Simulation summary

γ-magnesium orthogermanate
functional: HSE06@PBE
theoretical band gap: 5.14 eV
experimental value: Mg2GeO4 (spinel, Fd-3m): optical gap = 5.1 eV (film, spectroscopic ellipsometry)

Hf$_{2}$Ge in I4/mcm, #140, +2.4% (001) biaxial strain
functional: DFT (PBE)
V/N: 20.3 Å3/atom

CaAuSb in F-43m, #216
functional: PET-OMAD-S (machine-learned potential)
K$_{0}$: 62 GPa

LaRuGa in P4/nmm, #129
functional: DFT (r2SCAN)
minimum optical phonon frequency ω$_{min}$ at the Γ point (imaginary modes negative): 75.54 cm⁻¹

CaCl2-type CaBr2 in Pnnm
functional: DFT (PBEsol)
V/N: 31.9 Å3/atom
experimental value: volume = 32.74 Å³/atom (diffraction)

sodium in C2/m, #12
functional: DFT (PBEsol)
remark: doubtful
polycrystalline Poisson's ratio ν (Hill average): 0.318
S-wave velocity of the polycrystalline material: 1.785 km s⁻¹
Debye characteristic temperature from elastic data: 180.9 K
experimental value: Na (Im-3m): transverse speed of sound = 1620 m/s; Na (bcc, Im-3m): Poisson's ratio = 0.342; Na (phase not stated): Debye temperature = 152 K (calorimetric, low-temperature value, T < theta/100)

WMoC in I-4m2
functional: DFT (PBEsol)
V/N: 12.1 Å3/atom

rock-salt SrTe in Fm-3m, +0.8% biaxial strain in the (001) plane
functional: DFT (PBEsol)
remark: without LO-TO splitting
highest Γ-point phonon frequency: 122 cm⁻¹